First-principles data

crystal & symmetry & case & functional & calculated smallest direct gap [eV] & observed \\
\hline
Mg2GeSiN4 & Pc & +1.5% uniaxial strain along [001] & HSE06@PBE & 4.697 & - \\
ScBiSe2Te & - & sheet & PBEsol & 0.733 & - \\
10H-zinc monosulfide & - & P63mc starting geometry & LDA & 2.175 & ZnS (sphalerite, F-43m): band gap 3.6 eV \\
B₂AsSb & R3m & - & PBEsol & 1.429 & - \\
4H-SiC & P63mc & - & HSE06 & 4.417 & SiC (cubic, F-43m): smallest direct gap 6.0 eV (300 K) \\
monoclinic caesium dihydrogen phosphate & P2₁/m & uniaxial [001] strain of -4.5% & r2SCAN & 6.188 & - \\
Pb₂SnTiO₆ & P4/mmm & - & r2SCAN & 2.215 & - \\
rock-salt RbBr & Fm-3m & +3% biaxial strain in the (110) plane & PBEsol & 4.106 & unstrained RbBr (Fm-3m): band gap 7.5 eV (at an uncertain temperature) \\
Ge₅SSeTe₃ & Cm & uniaxial [010] strain of +3% & PBE & 0.603 & - \\
pyrite-type ruthenium(IV) sulfide & - & uniaxial [111] strain of -1.5% & HSE06@PBE & 2.002 & unstrained RuS2 (Pa-3): smallest direct gap 1.85 eV \\
ordered Sn₀.₅Ge₀.₅S & Pmc2₁ & - & GW (G0W0 from PBE) & 1.590 & - \\
KLiNb₂O₆ & R3 & -1% (0001) biaxial strain & HSE06@PBE & 6.015 & - \\
ordered PbS₀.₂Te₀.₈ & I4/mmm & - & PBE & 0.498 & - \\
ordered K₁.₅Li₀.₅O & Pn-3m & pressure: 8 GPa & HSE06 & 3.458 & - \\
ZrSi₂O₆ & C222 & +3% (001) biaxial strain & PBE0@PBE & 7.658 & - \\
In4BP5 & Cm & +2% biaxial strain in the (001) plane & HSE06@PBE & 1.257 & - \\
SnGe2C3 & Imm2 & on the lattice of SnSi2C3 & PBE0 & 3.136 & - \\
NaAuBr₂ & R-3m & - & GLLB-SC & 2.302 & - \\
lead monoselenide & P6₃/mmc & - & GW (G0W0 from LDA) & 1.413 & PbSe (rocksalt, Fm-3m): smallest direct gap 0.29 eV (300 K) \\
HfSeTe & - & two-dimensional structure & r2SCAN & 1.021 & - \\
PbSrPt₂O₆ & P-6m2 & - & HSE06@PBE & 2.791 & - \\
InAlPAs & P3m1 & uniaxial [11-20] strain of +4.5% & GW (G0W0 from PBE) & 0.872 & - \\
cubic ZrO2 & Fm-3m & - & GW (G0W0 from PBE) & 5.194 & ZrO2 (monoclinic, P21/c): smallest direct gap 5.3 eV (electron energy loss spectroscopy) \\
Hf₂N₂S & Immm & - & revPBE & 2.082 & - \\
YLuAl2O6 & P-3m1 & +1.6% biaxial strain in the (10-10) plane & RPBE & 3.790 & - \\
GaAlPAs & P3m1 & - & GLLB-SC & 2.116 & - \\
NaP₂BiSe₆ & P2₁ & -0.5% (001) biaxial strain & revPBE+D3(BJ) & 1.844 & - \\
HS & P4₁2₁2 & - & r2SCAN+D3(BJ) & 4.035 & - \\
AlGaO3 & R-3 & +3% biaxial strain in the (0001) plane & HSE06@PBE & 5.138 & AlGaO3 (alloy, R-3c): band gap 6.45 eV (film, XPS energy-loss onset) \\
ordered Mg₀.₅Zn₀.₅Te & P-4m2 & - & r2SCAN+D3(BJ) & 2.181 & - \\
Hf₂ZrSiO₈ & P-4m2 & pressure: 1.5 GPa & LDA & 1.602 & - \\
half-Heusler yttrium palladium bismuthide & - & - & r2SCAN & 0.181 & band gap 0.1 eV (4.6 K, scanning tunnelling spectroscopy) \\